Computed values

DFT-r2SCAN gives Sc2Hf2C3Cl2 (P-3m1) an elastic shear modulus of 36 GPa and a Young's modulus E of 90 GPa.
r²SCANh predicts that orthorhombic BaN₂OW (Pna2₁) has a net spin moment of 0.00 Bohr magnetons per atom.
r²SCAN+rVV10 gives the (114) surface plane of tetragonal Li₂PbSiTe₄ (I-42m) a surface energy of 0.40 J/m2.
DFT-HSE06 gives KSnSb (R-3m) a calculated minimum direct energy gap of 0.74 eV.
r²SCAN+U gives Lu2Cu3FeO6 (C2/m) a bulk modulus of 140 GPa.
r²SCAN+rVV10 predicts that 1T-PtS2 (P-3m1) has a volume per atom of 18.7 A^3/atom. Measurements on PtS2 (P-3m1) find a volume of 18.26 Å³/atom (diffraction).
first-order quasi-harmonic phonons in HSE06 (with r²SCAN's k-mesh correction) gives rhombohedral GaN₄PSi (R-3) a HSE06 axial thermal expansivity along a at T = 300 K of 1.2 10⁻⁶/K, an axial TEC (1/b)(db/dT) at 300 K from HSE06 of 1.2 10⁻⁶/K, a HSE06 linear thermal expansivity parallel to c at T = 300 K of 2.0 10⁻⁶/K, a fraction of the positive expansion contribution compensated by NTE modes (mode Grüneisen parameter γ_i < 0) at 300 K, calculated with HSE06 of 9 %, a maximum linear thermal expansion coefficient over all directions at 300 K (HSE06) of 2.0 10⁻⁶/K and a lowest principal CTE at 300 K (HSE06) of 1.2 10⁻⁶/K.
DFT-r2SCAN gives Pd5BH4 (C2/m) an elastic shear modulus of 30 GPa and a Young's modulus E of 84 GPa.
a learned potential, on a structure that the potential relaxed and DFT didn't gives Li2W7C5N4 (P-6m2) a V_MLIP (MLIP-relaxed geometry, not DFT-relaxed) of 9.93 A^3/atom, an E_f (MLIP energy and geometry, not DFT-relaxed) of -0.357 eV atom⁻¹ and a MLIP energy above competing phases (MLIP-relaxed structure, no DFT relaxation) of 62 meV/atom.
r²SCAN+rVV10 gives Cs3InSbAs (Ima2) a formation energy from the elements of -0.61 eV atom⁻¹.
DFT-r2SCAN gives trigonal yttrium aluminum nitride YAlN₂ (P3₁21) a total (electronic + ionic) dielectric constant of 17.6.
r²SCAN+rVV10 gives monoclinic Ba₂Er₃Nb₃O₁₈Sr₄ (C2/m) a volume per atom of 14.2 A^3/atom.
strained cells' levels (r²SCAN, without spin-orbit coupling) predicts that tetragonal AgAlAuGaTe₄ (I-4) (temperature: 600, bands: hse06, carriers: holes, doping: 19) has a hole deformation potential Ξ_h of 2.2 eV.
rev-vdW-DF2 gives In2Ta4MoSe10 (P-3m1) a net spin moment of 0.00 Bohr magnetons per atom.
DFT-r2SCAN predicts that monoclinic Ag₂MgSiTe₄ (Pc) has a formation energy from the elements of -0.35 eV atom⁻¹.
r²SCAN+rVV10 gives the (0001) surface plane of rhombohedral Bi₂SiTe₄ (R-3m) a surface energy of 0.16 J/m2.
r²SCAN, for the best-conducting or the mean polarisation predicts that DyAl2C2 (P-3m1) has a photon energy at which the imaginary part of the interband dielectric function reaches 1 (highest-conductivity polarization or polarization average) of 1.23 eV and a lowest plasmon energy (best-conducting or mean polarization) of 2.02 eV.
DFT-r2SCAN gives ZrBeC (P63/mmc) a bulk modulus of 214 GPa.
DFT-r2SCAN gives trigonal strontium zinc aluminum germanide SrZn₂Al₂Ge₂ (P-3m1) a bulk modulus of 55 GPa.
r²SCAN+rVV10 predicts that AgCuMgAlSe4 (I-4) (wavelength: 1064, thickness: 10) has a minimum plasma frequency over polarization directions of 1.32 eV, a ratio of the second-largest to the largest principal plasma energy of 1, a transparency bandwidth above the lowest plasmon energy of 0.00 eV, a reflectance at 1064 nm of 38 %, a −ε_1/ε_2 at 1064 nm of 0.42 and a CIE 1976 lightness (L*) of 43.
r²SCAN+rVV10 predicts that monoclinic magnesium telluride MgTe₉ (C2) (temperature: 300) has a r2SCAN BTE lattice thermal conductivity along c at 300 K of 0.70 W/m-K.
r²SCAN+U gives Ni2O3 (R-3c) a volume per atom of 9.1 A^3/atom.
DFT-PBEsol gives monoclinic tantalum nickel boride TaNiB₂ (C2/m) a formation energy from the elements of -0.68 eV atom⁻¹.
DFT-r2SCAN predicts that rhombohedral lithium tin telluride Li₂Sn₂Te₃ (R-3m) (carriers: holes, per-atom: 0.1) has a SC transition temperature (r2SCAN, hole-doped, 0.1 h⁺/atom) of 6.9 K, an anisotropic T_c at a doping of 0.1 holes per atom (r2SCAN) of 7.4 K, an e-ph coupling parameter for 0.1 doped holes per atom using the r²SCAN functional of 1.14 and a logarithmic average frequency of the Eliashberg function α²F(ω) from r2SCAN with 0.1 doped holes per atom of 7.0 meV.